## MgAl2S4 (space group Pc)
r²SCAN results
minimum direct band gap in r2SCAN (starting point of the model): 4.45 eV
expt.: MgAl2S4 (Pnma): band gap 4.33 eV (single crystal, 13 K, optical absorption)